Computed values

compound & symmetry & case & functional & calculated smallest direct gap [eV] & lab value \\
\hline
SnSiC2 & P63mc & - & DFT-PBEsol & 2.042 & - \\
Cu2ZnGeSe4 & I-4 & -4.5% biaxial strain in the (100) plane, other dimensions held & PBE+D3 & 0.453 & unstrained Cu2ZnGeSe4 (I-4): band gap 1.38 eV (powder, diffuse reflectance) \\
alpha-cristobalite SiO2 & P41212 & +2.4% biaxial strain in the (001) plane & PBEsol+D3(BJ) & 5.430 & unstrained SiO2 (P42/mnm): optical gap 8.75 eV (single crystal, 290 K, optical absorption threshold) \\
orthorhombic Ag2ClBr & Imma, no. 74 & +3.6% biaxial strain in (001), no Poisson relaxation & DFT-PBEsol & 0.757 & - \\